DFT results

With vdW-DF3-opt2, we obtain for cubic barium zirconate (Pm-3m) a compression modulus of 160 GPa.
With DFT (r2SCAN), we obtain for mullite-type Mn2BiO5 a compression modulus of 146 GPa. Experimentally, it has a bulk modulus of 138 GPa (synchrotron powder XRD in diamond anvil cell).